Computed values

Task: estimate the PET-MAD-S 1.6 (machine-learned potential) result for Sr2ScLaIr [P4/mmm, #123].
Answer: volume per atom 38 Å3/atom

Q: What does r2SCAN+SOC give for InGa3P2Sb2 [P3m1, #156]?
A: The volume per atom is 26 Å3/atom.

Q: What does non-SCC DFTB (tight binding) give for β-cristobalite SiO2 [I-42d, #122] (ε_biax = +4.5% in the (100) plane)?
A: The volume per atom is 16 Å3/atom.
As measured, unstrained SiO2 (P3221) has a volume of 12.55 Å³/atom (diffraction).

Q: What does SevenNet-l3i5 (machine-learned potential) give for RuNi2Al3 [P-3m1]?
A: The volume per atom is 13 Å3/atom.

Task: estimate the MS0 result for La2CdSi [Fm-3m, #225].
Answer: volume per atom 27 Å3/atom

Q: What does PET-OMAD-S (machine-learned potential) give for Mg2CuAlSe4 [I-42m, #121]?
A: The volume per atom is 24 Å3/atom.

Q: What does PBEsol give for YZn2Ga2 [I4/mmm, #139] (pressurized to 3 GPa)?
A: The volume per atom is 17 Å3/atom.

Q: What does SCAN+rVV10 give for Hf3S3Se2Te [R3, #146]?
A: The volume per atom is 25 Å3/atom.